Computed values

AM05 run on La2AgCu in Amm2 finished: calculated VBM–CBM gap = 0.00 eV
DD-RSH-CAM run on Na2MgCl4 in Cmmm finished: calculated VBM–CBM gap = 9.05 eV
DFT-HSE06 run on CuAlGaS3Br in Cm finished: calculated VBM–CBM gap = 2.49 eV
HSE06+D3 run on beta-GaSe in P6_3/mmc, ε_[1-100] = +1.5%, uniaxial finished: calculated VBM–CBM gap = 1.78 eV; vs experimental value: unstrained GaSe (P63/mmc): band gap = 2.0 eV
DFT-r2SCAN run on LiCuSe in F-43m, on the lattice of LiCuS finished: calculated VBM–CBM gap = 1.47 eV
DFT-r2SCAN run on YRhH6 in R-3m finished: calculated VBM–CBM gap = 1.46 eV
HSE03 run on BaLuO6Br in P312, at 6 GPa finished: calculated VBM–CBM gap = 2.79 eV
DFT-r2SCAN run on HfV2Si6 in C222 finished: calculated VBM–CBM gap = 0.00 eV
DFT (LDA) run on LaZnGaAl2 in Imm2 finished: calculated VBM–CBM gap = 0.00 eV
DFT-HSE06 run on AlBN2 in Pmc2_1 finished: calculated VBM–CBM gap = 5.55 eV
r²SCAN+rVV10 run on Hg4CdSe4Te in Imm2, on the lattice of Hg4ZnSe4Te finished: calculated VBM–CBM gap = 0.00 eV
AM05 run on Ti2AgAl3 in P3m1 finished: calculated VBM–CBM gap = 0.00 eV